TiMn2Ga (Fm-3m) was studied in MACE-MPA-0 (machine-learned potential), where its V/N equals 13.6 Å³ per atom. ZrTi2Ru (P4/mmm) was studied in GGA-PBEsol, where its V/N equals 16.6 Å³ per atom. Na4Mg2Zn2SbAs3 (Fmm2) was studied in HSE, where its V/N equals 23.0 Å³ per atom. V2Ga (I4/mmm) was studied in LDA, where its V/N equals 13.2 Å³ per atom. InGa3As2Sb2 (Amm2) (at 8 GPa) was studied in B3LYP+SOC, where its V/N equals 25.4 Å³ per atom. Within GGA-PBEsol, Rb2HI (P4/mmm) is found to have a V/N of 42.2 Å³ per atom. Within PET-OMat-S (machine-learned potential), CoPS (Pmn21) is found to have a V/N of 13.6 Å³ per atom. Sr2RuH6 (Fm-3m) (+2% biaxial strain in the (001) plane) was studied in GGA-PBEsol, where its V/N equals 12.2 Å³ per atom. As measured, unstrained Sr2RuH6 (Fm-3m) has a volume of 12.19 Å³/atom (diffraction).